| formula | space group | system | expt. | theory | remark | result |
|---|---|---|---|---|---|---|
| BaCN$_{2}$O$_{3}$SiSr | R3c | - | - | PBE0 | - | theoretical smallest direct gap 5.53 eV; theoretical band-gap energy (incl. SOC) 5.50 eV; mass density 3.64 g/cm3; E$_{compound}$ − E$_{competing}$ phases 13 meV/atom |
| tungsten(IV) sulfide | P6$_{3}$/mmc | - | size of the birefringence 1.31 (roughly, optically negative, for light of 1,550 nm, by spectroscopic ellipsometry, on exfoliated multilayer flakes), refractive index 3.75 (at 1550 nm, in the basal plane, spectroscopic ellipsometry) | an independent-particle absorption spectrum (r²SCAN, shifted to HSE06's gap) | - | theoretical absorption onset relative to the band gap 1.11 eV; birefringence Δn at 589 nm 0.992; n at 589 nm 3.86 |
| BrNO$_{3}$ | P2$_{1}$2$_{1}$2$_{1}$ | - | - | rev-vdW-DF2 | - | theoretical smallest direct gap 1.89 eV |
| FeIr$_{7}$ | Fm-3m | - | - | phonons alone in PBEsol, with the spins held in order, at 300 K | - | electronic mean free path ℓ (300 K, phonon scattering only) 6.2 nm; resistivity due to electron-phonon scattering at room temperature 11.78 μΩ·cm |
| GeMnO$_{4}$ | Cmmm | temperature: 300 | - | DFT (r2SCAN) | without scattering by spins | r2SCAN-BTE phonon thermal conductivity at room temperature, maximised over all directions 65.64 W/(m·K); lattice contribution to the thermal conductivity at room temperature (directional average, single isotope per element, r2SCAN + BTE) 47.19 W/(m·K); κ$_{lat}$ along the a axis at room temperature from the phonon Boltzmann equation in r2SCAN 32.59 W/(m·K); lattice thermal conductivity along the b axis at room temperature (BTE, r2SCAN) 38.74 W/(m·K); lattice contribution to the c-axis thermal conductivity at room temperature from Boltzmann transport theory at the r2SCAN level 65.64 W/(m·K) |
| Bi$_{3}$O$_{12}$Sr$_{5}$ | P-1 | - | - | r²SCAN, from the Fermi surface | - | mean plasma frequency 1.20 eV |
| Cu$_{2}$LiO$_{4}$V | I-42m | temperature: 600, bands: hse06, carriers: holes, doping: 19 | - | strained cells' stresses (r²SCAN+U) | - | P-wave modulus (AMSET input) 134 GPa |
| BaBiMg$_{2}$Sb | Pnma | - | - | DFT (r2SCAN) | - | E$_{f}$ -0.85 eV per atom |
| Al$_{2}$CsKO$_{4}$ | Pbca | (001) slab | - | r²SCAN+rVV10 | - | surface formation energy 1.25 J/m2 |
| Al3Ti4Ta2NbO20 | Cm | - | - | the RPA on the rivals' mixture (on r²SCAN's orbitals) | - | RPA energy with respect to decomposition products 23 meV/atom |
| CdMgSb$_{4}$ | C2 | - | - | hybrid DFT (HSE06) | - | theoretical smallest direct gap 1.30 eV |
| B$_{4}$OSc$_{3}$ | P-6m2 | (0001) slab | - | DFT (r2SCAN) | - | surface formation energy 1.65 J/m2 |
| LuO$_{2}$Tl | R-3m | - | - | r²SCAN with independent particles and HSE06's gap, at 589 nm | - | birefringence Δn at 589 nm for a photon energy below the direct gap 0.489; n at 589 nm (for ħω < direct E$_{g}$) 2.88 |
| hexagonal hafnium diboride | - | spin-orbit: if heavy | - | Ziman's formula (on r²SCAN's electron-phonon coupling, with PBEsol's spin-orbit correction) | - | temperature coefficient of resistivity (TCR) due to electron-phonon scattering at room temperature 0.500 % per K |
| CuFeO2 | I-4m2 | - | - | r²SCAN+U | - | theoretical Kane energy at the minimum direct band gap 0.09 eV; theoretical absorption onset relative to the band gap 0.11 eV; birefringence Δn at 589 nm 0.483; n at 589 nm 2.89 |
| Fe$_{2}$Mn$_{5}$ | C2/c | - | - | DFT (r2SCAN) | - | mass density 6.88 g/cm3; E$_{compound}$ − E$_{competing}$ phases 81 meV/atom; cohesive energy 3.56 eV per atom; N(E$_{F}$) 0.54 per eV per atom |
| lanthanum disilicide | P6/mmm | - | LaSi2 (I41/amd): formation enthalpy -183 kJ/mol (298 K) | DFT (PBEsol) | - | E$_{f}$ -0.70 eV per atom |
| CuO$_{3}$Sm | R-3c | - | - | r²SCAN+U | 4f levels left out | theoretical Kane energy at the minimum direct band gap 0.49 eV; theoretical absorption onset relative to the band gap 0.28 eV; birefringence Δn at 589 nm 0.345; n at 589 nm 2.16 |
| GaInS$_{2}$Se$_{3}$ | Cc | - | - | TASK | - | theoretical min. direct gap minus E$_{g}$ (TASK mGGA) 0.10 eV |
| In$_{2}$NaS$_{3}$ | P-3m1 | - | - | DFT (r2SCAN) | - | mass density 4.52 g/cm3; E$_{compound}$ − E$_{competing}$ phases 60 meV/atom; cohesive energy 3.37 eV per atom; N(E$_{F}$) 0.19 per eV per atom |
| SSe$_{3}$Sn$_{4}$ | Pm | - | - | r²SCAN+rVV10 | - | V/N 26.6 Å3/atom |
| O$_{4}$SiSn | P2$_{1}$/c | - | - | DFT (r2SCAN) | - | magnetic moment per atom 0.00 Bohr magnetons per atom |
| Sr(VO)2(PO4)2 | Fdd2 | - | volume 11.50 Å³/atom (293 K, diffraction) | r²SCAN+U | - | V/N 11.5 Å3/atom |
| AlMnSi | P4/nmm | (112) slab | - | DFT (r2SCAN) | - | electron work function 4.58 eV |